rhombohedral VPt2S6 in R-3, spins antiparallel between neighbouring (0001) planes | rVV10 | highest spin magnetic moment among all atomic sites: 1.216 μB | energy relative to the ferromagnetically initialized configuration: 17.33 meV per V atom
UHf2O6 in C2/m | r2SCAN meta-GGA | highest spin magnetic moment among all atomic sites: 1.999 μB
orthorhombic Cd2FeHgTe4 in Pmm2, uniaxial strain ∥ [010]: +2.25%, transverse dimensions constant | r2SCAN meta-GGA | highest spin magnetic moment among all atomic sites: 3.453 μB | strain-induced change in total energy: 3.468 meV per atom | uniaxial tensile stress (negative in compression): 1.453 GPa
rhombohedral MgV2O4 in R3m | HSE06 hybrid DFT (remark: not the ground state) | highest spin magnetic moment among all atomic sites: 1.909 μB [expt.: MgV2O4 (tetragonally distorted spinel, I-4m2): ordered moment = 0.47 μB (for V, neutron diffraction)]
MnHgF2 in C2/m | PBEsol+U | highest spin magnetic moment among all atomic sites: 4.694 μB
VSn2S4Se2 in Cm, spins alternating (001) planes | HSE06+D3(BJ) | highest spin magnetic moment among all atomic sites: 1.178 μB
wurtzite manganese sulfide, up-up-down-down magnetic structure | DFT (PBEsol) | highest spin magnetic moment among all atomic sites: 4.212 μB | ΔE vs. the calculation with initially parallel spins: -126.5 meV per Mn atom [expt.: MnS (wurtzite, P63mc): ordered moment = 5 μB (for Mn)]
monoclinic Sn2MnSe3S3 in Cm, (001) plane strained biaxially by +1% | r2SCAN+rVV10 | highest spin magnetic moment among all atomic sites: 3.378 μB
tetragonal GdSH in P4/nmm, under 6 GPa pressure | BEEF-vdW | highest spin magnetic moment among all atomic sites: 6.759 μB
hexagonal plutonium trifluoride in P63/m | DFT (PBEsol) | highest spin magnetic moment among all atomic sites: 4.976 μB
GdAgSe2 in I41md, at 6 GPa | DFT (PBEsol) | highest spin magnetic moment among all atomic sites: 6.730 μB
tetragonal BaLuCuFeO5 in P4mm | sX-LDA (remark: not the ground state) | highest spin magnetic moment among all atomic sites: 4.445 μB